Calculated properties

crystal & space group & system & functional & remark & result & experimental value \\
\hline
ordered Sn$_2$ZnS$_{1.5}$Se$_{1.5}$ & P3m1, No. 156 & using the Hg$_4$Zn$_2$S$_3$Se$_3$ cell parameters & HSE06 hybrid DFT & - & computed band gap 0.00 eV & - \\
BiZr$_2$Sb & R3m, No. 160 & uniaxially strained by -0.75% along [0001] & r2SCAN meta-GGA & without LO-TO splitting & top zone-centre optical mode 214 cm⁻¹ & - \\
AlAu$_2$La & R-3m, No. 166 & - & DFT (PBEsol) & without LO-TO splitting & top zone-centre optical mode 271 cm⁻¹ & - \\
β-beryllia & - & uniaxially strained by +3% along [100] & r2SCAN meta-GGA & - & static dielectric constant 6.9 & unstrained BeO (P63mc): static permittivity 6.6 (microwave) \\
In$_6$N$_2$P$_3$As & P3m1, No. 156 & - & r2SCAN meta-GGA & - & atomic volume 22.5 Å^3/atom & - \\
AgZr$_4$Hf & P4/mmm, No. 123 & - & r2SCAN meta-GGA & - & lowest optical phonon frequency at Γ (imaginary shown as negative) 63.00 cm⁻¹ & - \\
beta-vanadia & P2$_1$/m, No. 11 & under biaxial strain of +1.2% in the (001) plane & SCAN+rVV10 & - & atomic volume 11.2 Å^3/atom & unstrained V2O5 (Pmmn): volume 12.91 Å³/atom (diffraction) \\
ordered ScNbSn$_{0.5}$Ge$_{0.5}$ & Imma, No. 74 & - & r2SCAN meta-GGA & - & ΔE$_f$ -0.59 eV/atom & - \\